First-principles data

## Bi2O6RuSc (R3, #146)
PBE results
atomic volume: 13.4 Å³ per atom

## Cu3Ni (Pmmm, #47)
MACE-MPA-0 (machine-learned potential) results
atomic volume: 11.7 Å³ per atom

## As2Li3Na3 (P3m1, #156)
PET-MAD-S 1.6 (machine-learned potential) results
atomic volume: 20.7 Å³ per atom

## HfO6Sn2Zr (Pmm2, #25)
MACE-MPA-0 (machine-learned potential) results
atomic volume: 15.0 Å³ per atom

## MoRu3Si3V2 (Amm2, #38)
r²SCAN results
atomic volume: 13.7 Å³ per atom

## HgSe2Zn (R-3m, #166)
PBEsol results
atomic volume: 20.5 Å³ per atom

## BaTm2NiSe5 (I4/mcm)
PBE results
atomic volume: 24.3 Å³ per atom

## BaSrHfTiO6 (F-43m)
PBEsol results
atomic volume: 13.2 Å³ per atom

## cuprite-type silver oxide
PET-MAD-S 1.6 (machine-learned potential) results
atomic volume: 18.0 Å³ per atom
experiment: volume 17.98 Å³/atom (diffraction)

## Al3As2InP2 (Pmm2, #25)
PBEsol results
atomic volume: 22.8 Å³ per atom

## B6N5Sb (P-62m, #189)
rev-vdW-DF2 results
atomic volume: 10.8 Å³ per atom

## Se4SnZr (C2/m, #12), +1% uniaxial strain along [001]
LDA results
atomic volume: 24.3 Å³ per atom

## Pt3Si8Ta5 (Pm, #6)
PET-OMAD-S (machine-learned potential) results
atomic volume: 14.9 Å³ per atom

## ZrTi2V2N5 (Immm)
SevenNet-l3i5 (machine-learned potential) results
atomic volume: 9.7 Å³ per atom

## lead hafnate (P4mm, #99)
PET-OMAD-S (machine-learned potential) results
atomic volume: 14.0 Å³ per atom
experiment: PbHfO3 (Pbam): volume 14.10 Å³/atom (100 K, diffraction)

## HfSSe7Zr3 (P3m1, #156)
PET-OMat-S+D3(BJ) (machine-learned potential) results
atomic volume: 24.0 Å³ per atom

## O3Sn2Zn (Cmm2, #35)
r²SCAN results
atomic volume: 17.7 Å³ per atom

## Ir2CoAl3 (C2/m), +2.4% uniaxial strain along [010]
PBEsol results
atomic volume: 12.9 Å³ per atom

## rocksalt strontium oxide, at 20 GPa
PBE+D3 results
remark: doubtful
atomic volume: 14.6 Å³ per atom
experiment: SrO (Fm-3m) at ambient pressure: volume 17.01 Å³/atom (diffraction)

## Al3As3In2P2 (R3m, #160), -1% biaxial strain in the (11-20) plane
MACE-MPA-0 (machine-learned potential) results
atomic volume: 24.1 Å³ per atom

## manganese antimonide (Cmcm, #63)
PW91 results
atomic volume: 20.5 Å³ per atom
experiment: MnSb (P63/mmc): volume 21.57 Å³/atom (diffraction)

## AlCu (R-3m, #166)
PET-OMat-S (machine-learned potential) results
atomic volume: 13.6 Å³ per atom
experiment: AlCu (C2/m): volume 14.03 Å³/atom (diffraction)

## NiPtSi2 (Pmc21, #26), -3% biaxial strain in the (100) plane
SevenNet-l3i5 (machine-learned potential) results
atomic volume: 13.4 Å³ per atom

## Na6AsPO8 (P23), at 7.5 GPa
PET-OMat-S (machine-learned potential) results
atomic volume: 12.4 Å³ per atom